Simulation summary

SrIr$_{3}$Ga$_{2}$ (P6/mmm) | GGA-PBEsol | bulk modulus K: 169 GPa
Ta$_{3}$NbSn$_{2}$S$_{12}$ (P1) | MACE-MPA-0 (machine-learned potential) | bulk modulus K: 19 GPa
Rb$_{2}$LaInTe$_{4}$ (P2/m) | SevenNet-0 (machine-learned potential) | bulk modulus K: 21 GPa
Ta$_{2}$RuSi$_{2}$ (P4/mbm) | PET-OMat-S (machine-learned potential) | bulk modulus K: 220 GPa
PtCuZn4 (C2/m) | r²SCAN | bulk modulus K: 138 GPa
NiPt3 (Pm-3m), on the lattice of NiCd3 | PET-OMat-S (machine-learned potential) | bulk modulus K: 54 GPa
Zr$_{3}$Pt$_{2}$NiGe$_{3}$ (P3m1) | GGA-PBEsol | bulk modulus K: 155 GPa
ZrGeO$_{4}$ (zirconium germanate) (Cmmm) | SevenNet-0 (machine-learned potential) | bulk modulus K: 196 GPa [lab value: ZrGeO4 (I41/a): bulk modulus = 238 GPa (high-pressure angle-dispersive powder X-ray diffraction)]
Y6In2O (Fm-3m) | GGA-PBEsol | bulk modulus K: 67 GPa
BaAsP$_{2}$ (P$\bar{1}$) | HSE | bulk modulus K: 42 GPa
RhCu$_{2}$ (Cmcm) | MACE-MPA-0 (machine-learned potential) | bulk modulus K: 156 GPa
Zr$_{2}$Co$_{4}$MgZn (Amm2) | PET-OMat-S (machine-learned potential) | bulk modulus K: 136 GPa
BaAlTe$_{2}$F (P4/mmm), same cell size and shape as BaScTe$_{2}$F | PET-MAD-S 1.6 (machine-learned potential) | bulk modulus K: 34 GPa
MgCuP (P4/nmm) | r²SCAN | bulk modulus K: 100 GPa
Y$_{2}$C$_{3}$N$_{6}$ (C2/m) | PET-OMat-S (machine-learned potential) | bulk modulus K: 98 GPa
TiHf$_{2}$NbO$_{8}$ (Cm) | SevenNet-l3i5 (machine-learned potential) | bulk modulus K: 174 GPa